At the r²SCAN level, RbLiSiF6 (F-43m, no. 216) shows a mean atomic volume of 13.3 Å^3/atom. According to r²SCAN, Cs2HgF2 (P4/nmm) has a mass density of 5.86 g cm⁻³, a decomposition energy ΔEd (compound minus competing phases) of 45 meV/atom and a cohesive energy Ec of 2.96 eV atom⁻¹. According to r²SCAN, CuNi(TeO3)2 (P21/c) has a mass density of 6.62 g cm⁻³, a decomposition energy ΔEd (compound minus competing phases) of 56 meV/atom and a cohesive energy Ec of 4.01 eV atom⁻¹. According to r²SCAN, stannite-type Cu2CoSiS4 has a net magnetic moment μ of 0.00 μB per atom. At the r2SCAN+U level, TlPdCrF6 (F-43m) shows a maximum on-site magnetic moment of 2.48 Bohr magnetons, a saturation magnetisation μ_0M_s of 0.42 T and a FM stabilisation energy against the most favourable competing order of 21 meV per magnetic atom. At the r2SCAN+U level, FeRhO3 (R3c) shows a computed min. direct gap of 1.61 eV. In the lab, Fe2O3 (R-3c) shows a density of 5.26 g/cm³ (hematite, specific gravity). At the r2SCAN+U+rVV10 level, α-Fe2O3 (R-3c) shows a mass density of 5.27 g cm⁻³ and a decomposition energy ΔEd (compound minus competing phases) of -119 meV/atom. In experiments on Tl2MnGeTe4 (I-42m), the volume is 30.70 Å³/atom (175 K, diffraction). According to r2SCAN+rVV10, Tl2MnGeTe4 (I-42m, no. 121) has a mean atomic volume of 31.0 Å^3/atom.